Within PET-OMat-S (machine-learned potential), ZrVN2 in No. 187 is found to have an elastic stiffness c44 of 75.42 GPa, a Poisson's ratio (Hill) of 0.305, a polycrystalline longitudinal sound velocity of 7.663 km/s, a transverse elastic wave velocity in the polycrystal of 4.060 km/s and a Θ_D (elastic) of 620.7 K.

Within PET-OMAD-S+D3(BJ) (machine-learned potential), Si2GeN4 in No. 11 is found to have a lowest optical-branch frequency at the BZ center (negative for an imaginary mode) of 132.5 cm^-1.

Ru2PtNiAl4 in P4/mmm was studied in DFT (PBEsol), where its atomic volume equals 13 Å3/atom.

Within DFT (PBEsol), InGaPAs in No. 6 (+1.5% biaxial strain in the (100) plane) is found to have a longest center-to-vertex distance in the In coordination polyhedron of 2.634 Å and a lattice strain perpendicular to the (100) planes of -0.817 %.

Within DFT (PBE), PbTiO3 in Amm2 is found to have a crystallographic density D_x of 7.719 g/cc, an average nearest-neighbor distance of 1.986 Å, a cell parameter a of 3.913 Å, a unit cell dimension b of 5.694 Å, a unit-cell edge length c of 5.852 Å and a ⟨d⟩ from the Pb site to its 12 NNs of 2.870 Å. Measurements on PbTiO3 (perovskite, P4mm) find a density of 8.014 g/cm³ (from unit-cell volume).

LaYAl2O6 in No. 121 (at 1.5 GPa) was studied in SevenNet-l3i5+D3(BJ) (machine-learned potential), where its atomic volume equals 10 Å3/atom.

Within DFT (PBEsol), SnGe5N8 in No. 166 (at 8 GPa) is found to have a computed smallest direct gap of 1.898 eV.

SnSi11 in No. 146 was studied in optB88-vdW, where its hole effective mass m_h* harmonically averaged over directions equals 0.257 m_e.

Within GW (G0W0@PBE), InAl5P6 in No. 156 is found to have a computed smallest direct gap of 2.849 eV.

α-B6O (-4.5% uniaxial strain along [0001]) was studied in DFT (r2SCAN), where its cell parameter a equals 5.396 Å, its unit-cell edge length c equals 11.73 Å, its crystallographic density D_x equals 2.725 g/cc, its average nearest-neighbor distance equals 1.559 Å, its minimum first-shell distance around O equals 1.497 Å and its longest center-to-vertex distance in the O coordination polyhedron equals 1.497 Å. In the lab, unstrained B6O (R-3m) shows a = 5.374, c = 12.331 Å (diffraction) and a density of 2.601 g/cm³.

Within DFT (PBE), thortveitite-type Cd2As2O7 in C2/m (+1.5% biaxial strain in the (001) plane, other dimensions held) (remark: doubtful: the differences between the cells may be largely numerical noise or rounding) is found to have a hole effective mass m_h* harmonically averaged over directions of 1.855 m_e.

SrTiO3 in No. 38 was studied in SCAN, where its atomic volume equals 12 Å3/atom. In the lab, SrTiO3 (Pm-3m) shows a volume of 11.91 Å³/atom (diffraction).

Within HSE06@PBE, InGaAlN3 in Cm is found to have a computed band-gap energy of 2.3 eV.

Within DFT (PBE), Ni in No. 225 is found to have a DOS within ~0.2 eV of E_F of 1.626 states/eV per atom, an average Fermi velocity of 2.919 10⁵ m/s, a spin polarisation of the electronic states near the Fermi level of -78.95 %, a modulus of rigidity (Hill average) of 95.84 GPa, a Young's modulus (Voigt–Reuss–Hill average) of 247.5 GPa and an elastic stiffness c11 of 277.9 GPa. As measured, Ni (Fm-3m) has a shear modulus of 75.8 GPa (293 K), a Young's modulus of 207 GPa and a C11 of 247 GPa (cubic, single crystal, 298 K).

SnGe in No. 156 (+2.4% biaxial strain in the (0001) plane, other dimensions held) was studied in AM05, where its DOS within ~0.2 eV of E_F equals 0.085 states/eV per atom.

Within DFT (PBEsol), HfTiN2 in No. 187 is found to have a lowest optical-branch frequency at the BZ center (negative for an imaginary mode) of 190.1 cm^-1.

Within PBE+D3(BJ), MgTeO in No. 146 is found to have a formation energy from the elements of -1.3 eV per atom.

Within DFT (PBEsol), MoWAl2N4 in P3m1 (-0.75% uniaxial strain along [0001]) is found to have a DOS within ~0.4 eV of E_F of 0.586 states/eV per atom, an energy difference ΔE with respect to the unstrained lattice of 0.983 meV per atom and an axial stress under uniaxial loading (tensile positive) of -3.318 GPa.

Within PBE+D3(BJ), MoReS4 in P-6m2 is found to have a formation energy from the elements of -0.7 eV per atom.

Within PBE0@PBE, Ga5AlP3As3 in No. 6 (+3.6% biaxial strain in the (010) plane) is found to have a computed smallest direct gap of 1.682 eV.

Within optB88-vdW, CdB2HfO6 in No. 148 (+0.8% biaxial strain in the (0001) plane) is found to have a computed smallest direct gap of 4.528 eV.

Within DFT (PBEsol), W2GeSiO8 in No. 47 is found to have a formation energy from the elements of -2.0 eV per atom.

Within PET-OMat-S (machine-learned potential), TaSiCSn in No. 25 is found to have an atomic volume of 17 Å3/atom.

WMo3S8 in Imm2 (-0.5% biaxial strain in the (010) plane) was studied in PBE+D3(BJ), where its energy difference ΔE with respect to the unstrained lattice equals 0.908 meV per atom and its average in-plane normal stress (+ tensile, − compressive) equals -1.461 GPa.